SnTi2O6 (Fddd); HSE06; volume 12.1 Å³ per atom
InMo2O4 (P-1); r2SCAN+rVV10; volume 14.0 Å³ per atom
In2K6NHS5 (P1), non-spin-polarized; r2SCAN+rVV10; volume 26.9 Å³ per atom
Y3O3BrF2 (P-3m1); r2SCAN+rVV10; volume 15.8 Å³ per atom
Ta3IrBa3RbCsO13 (Cmcm); r2SCAN+rVV10; volume 14.4 Å³ per atom
Al4Ga13Cs6Si4As13 (F-43m); r2SCAN+rVV10; volume 24.1 Å³ per atom
LiPb3SiSe4Br3 (P3m1); HSE06; volume 39.8 Å³ per atom
Pd10Ni8Ti4ScLu (P4mm); r2SCAN; volume 13.7 Å³ per atom
Ti3Al2N2 (R-3m); r2SCAN+rVV10; volume 12.6 Å³ per atom
Lu6CoV5O24 (Imm2); r2SCAN+U; volume 13.0 Å³ per atom
ZrAsP (P4/nmm); r2SCAN; volume 17.9 Å³ per atom
Ga2BeSiN4 (I-42m); r2SCAN; volume 9.8 Å³ per atom
Ba2P2S6 (barium hexathiohypodiphosphate) (P21/c); r2SCAN+rVV10; volume 25.5 Å³ per atom [experimental value: volume 25.44 Å³/atom (diffraction)]
TaS2I2 (C2/m); r2SCAN; volume 30.8 Å³ per atom
Mg9Al (P-6m2); r2SCAN; volume 21.7 Å³ per atom
Ba3SiO (R-3); r2SCAN+rVV10; volume 33.0 Å³ per atom
Bi8Cu3Ni8Li5 (R-3m); r2SCAN+rVV10; volume 17.5 Å³ per atom
RaCN2 (I4/mcm); r2SCAN+rVV10; volume 17.3 Å³ per atom
HgTe (mercury telluride) (Pmmn); r2SCAN+rVV10; volume 33.9 Å³ per atom [experimental value: HgTe (F-43m): volume 33.70 Å³/atom (diffraction)]
MgPb2CaTe2O12 (P-3); r2SCAN+rVV10; volume 12.8 Å³ per atom
NiPb2F6 (I4/mmm); r2SCAN+U+rVV10; volume 13.3 Å³ per atom
SnCsTe2 (C2/m); r2SCAN+rVV10; volume 42.8 Å³ per atom
Mo5O12 (P213); HSE06; volume 18.8 Å³ per atom
Nb6BaO7 (Cmmm); r2SCAN; volume 13.1 Å³ per atom
CaY6Nb6O18 (R-3); r2SCAN; volume 14.2 Å³ per atom
Mo3Li2Te4 (P-1); r2SCAN; volume 22.8 Å³ per atom
Ga2Zn3MgSr4Li2N8 (P1); r2SCAN; volume 13.4 Å³ per atom
Cu4GeSiS6 (Pc); HSE06; volume 18.2 Å³ per atom
InPd2Na2 (P21/m), non-spin-polarized; r2SCAN+rVV10; volume 20.5 Å³ per atom
Tl2S (thallium(I) sulfide) (P31m); r2SCAN; volume 30.6 Å³ per atom [experimental value: Tl2S (R3): volume 28.91 Å³/atom (diffraction)]
TiGeSi (Fdd2); r2SCAN; volume 14.9 Å³ per atom
Ta2Ti5N8 (P-1); PBEsol; volume 10.0 Å³ per atom